DFT results

At the PET-OMat-S (machine-learned potential) level, Pb11Si (space group P1, No. 1) shows a bulk elastic modulus of 37 GPa. Experimentally, Nb (Im-3m) has a bulk modulus of 170.2 GPa (298 K, isothermal). At the WC level, bcc niobium shows a bulk elastic modulus of 181 GPa. Experimentally, CoFe (Pm-3m) has a bulk modulus of 188 GPa (300 K). According to DFT (r2SCAN), CoFe (space group Pm-3m, No. 221) has a bulk elastic modulus of 198 GPa. According to PET-OMat-S (machine-learned potential), CoMnSc (space group Imma, No. 74) (remark: not the ground state) has a bulk elastic modulus of 134 GPa. At the DFT (PBE) level, ordered ZnS0.75Te0.25 (space group Cm, No. 8) shows a bulk elastic modulus of 59 GPa. According to MACE-MPA-0 (machine-learned potential), AlCd2Pd (space group Pm, No. 6) has a bulk elastic modulus of 56 GPa. When Ir (Fm-3m) is measured, the bulk modulus is 364 GPa. According to DFT (LDA), face-centered cubic iridium has a bulk elastic modulus of 407 GPa. At the PBE+D3(BJ) level, InGaSe2 (space group P-6m2) shows a bulk elastic modulus of 29 GPa. Experimentally, Mg3Sb2 (P-3m1) has a bulk modulus of 36.4 GPa (resonant ultrasound spectroscopy). According to SevenNet-0 (machine-learned potential), Mg3Sb2 (space group P-3m1) has a bulk elastic modulus of 41 GPa. According to DFT (PBEsol), Th2Ag (space group I4/mcm) has a bulk elastic modulus of 82 GPa. At the MACE-MPA-0 (machine-learned potential) level, Ba2FeO6Sn (space group P4/mmm, No. 123) shows a bulk elastic modulus of 119 GPa. Experimentally, Fe (Fm-3m) has a bulk modulus of 127 GPa (fcc, zero-pressure value from linear pressure fit, synchrotron X-ray diffraction). According to PET-OMat-S (machine-learned potential), fcc iron (remark: not the ground state) has a bulk elastic modulus of 105 GPa. According to MACE-MPA-0 (machine-learned potential), YAuS2O8 (space group Amm2) has a bulk elastic modulus of 37 GPa. According to DFT (LDA), ordered Sn0.875Si0.125 (space group P-43m, No. 215) has a bulk elastic modulus of 50 GPa. According to PET-OMAD-S (machine-learned potential), CSi3Sn4 (space group Pm, No. 6) has a bulk elastic modulus of 59 GPa. At the PET-OMat-S+D3(BJ) (machine-learned potential) level, Cs2PdC2 (space group P-3m1) shows a bulk elastic modulus of 31 GPa. According to MACE-MPA-0 (machine-learned potential), MnFePtNi (space group P3m1) has a bulk elastic modulus of 145 GPa. At the GFN1-xTB (tight binding) level, CSi7 (space group Pmm2, No. 25) shows a bulk elastic modulus of 102 GPa. In the lab, GeO2 (P42/mnm) shows a bulk modulus of 258 GPa (rutile, K' fixed at 7). At the DFT (PBE) level, rutile germanium dioxide shows a bulk elastic modulus of 203 GPa. At the DFT (PBEsol) level, AsIn6P2Sb3 (space group Pmm2, No. 25) shows a bulk elastic modulus of 51 GPa. In experiments on GaAs (F-43m), the bulk modulus is 74.8 GPa (single crystal, 300 K, from single-crystal elastic constants). At the DFT (r2SCAN) level, wurtzite GaAs (space group P63mc) shows a bulk elastic modulus of 73 GPa. Experiment gives InN (wurtzite, P63mc) a bulk modulus of 139 GPa (X-ray). According to DFT (PBE), cubic indium nitride has a bulk elastic modulus of 124 GPa. According to PET-MAD-S 1.6 (machine-learned potential), AgB4C4In (space group P2/m, No. 10) has a bulk elastic modulus of 139 GPa. According to MACE-MPA-0 (machine-learned potential), O6Pb2RuSn (space group C2/m, No. 12) has a bulk elastic modulus of 136 GPa. According to MACE-MPA-0 (machine-learned potential), Co4Mn2NiO8Pd (space group C2/m, No. 12) has a bulk elastic modulus of 145 GPa. According to DFT (PBE), CaIK2N (space group P4/mmm, No. 123) has a bulk elastic modulus of 20 GPa. At the MACE-MPA-0 (machine-learned potential) level, Sr2SnNbO6 (space group P4/mmm) shows a bulk elastic modulus of 130 GPa. At the PET-OMAD-S (machine-learned potential) level, BaZrTe3 (space group Pnma) shows a bulk elastic modulus of 37 GPa. Experimentally, Sn3N4 (Fd-3m) has a bulk modulus of 158 GPa (powder, high-pressure X-ray diffraction in argon). At the PET-OMAD-S (machine-learned potential) level, Sn3N4 (tin nitride) (space group P63, No. 173) shows a bulk elastic modulus of 110 GPa. At the SevenNet-0 (machine-learned potential) level, Bi2Mn3Zr3 (space group R32, No. 155) shows a bulk elastic modulus of 86 GPa. At the PET-OMat-S (machine-learned potential) level, Rh2TaV (space group P4/mmm, No. 123) shows a bulk elastic modulus of 222 GPa. According to DFT (PBEsol), Al3P2Sb (space group P3m1, No. 156) has a bulk elastic modulus of 71 GPa.